Calculated properties

We ran vdW-DF2 on Ti3C2Si [P6_3/mmc, #194] and found that its average volume per atom is 12.7 Å³ per atom. Experiment gives it a volume of 11.89 Å³/atom (diffraction).

We ran rVV10 on MoTeS4 [P2/m] (+3% biaxial strain in the (100) plane, other dimensions held) (remark: doubtful: it relaxed to a cell whose proportions differ from the given one's by over 8%) and found that its total magnetic moment per atom is 0.09 μB/atom.

We ran SevenNet-0 (machine-learned potential) on ScAlSe2O6F2 [Pm, #6] and found that its lowest zone-centre optic mode frequency (negative when imaginary) is 42.82 cm^-1.

When V3Cu2 [I4/mmm] is calculated with HSE06, the computed bandgap is 0.00 eV.